Formula & Space group & System & Method & Volume [Å³ per atom] & measured \\
\hline
trigonal ordered GaSe$_{0.75}$S$_{0.25}$ & P3m1 & - & r2SCAN+D4 & 23.8 & - \\
rhombohedral BiMnAl$_2$O$_6$ & R3 & - & PBE+U & 10.7 & - \\
cubic Ba$_2$ZrTiO$_6$ & Fm-3m & - & SevenNet-0 (machine-learned potential) & 14.2 & - \\
trigonal Bi$_5$SbSe$_6$ & P3m1 & - & LDA & 28.4 & - \\
gamma-tungsten trioxide & - & +3% biaxial strain in the (001) plane & PBE & 14.6 & unstrained WO3 (P21/c): volume = 13.24 Å³/atom (diffraction) \\
tetragonal Cu$_2$CdSnTe$_4$ & I-42m & - & PBE+D3(BJ) & 30.2 & - \\
tetragonal SrSnTi$_2$S$_6$ & P4/mmm & - & MACE-MPA-0 (machine-learned potential) & 21.5 & - \\
rhombohedral ordered Sc$_{0.8}$In$_{0.2}$N & R-3m & - & r²SCAN & 11.6 & - \\
trigonal Fe$_3$Co$_2$Mn & P-3m1 & -1% biaxial strain in the (10-10) plane & PET-OMat-S (machine-learned potential) & 11.1 & - \\
trigonal NbWMo & P3m1 & at 4 GPa & r²SCAN & 16.2 & - \\
orthorhombic La$_2$Co$_3$ & Cmce & +2% uniaxial strain along [100] & MACE-MPA-0 (machine-learned potential) & 19.3 & unstrained La2Co3 (Cmce): volume = 19.59 Å³/atom (diffraction) \\
Al2O3 & Fdd2 & - & PET-OMat-S (machine-learned potential) & 8.6 & Al2O3 (R-3c): volume = 8.53 Å³/atom (diffraction) \\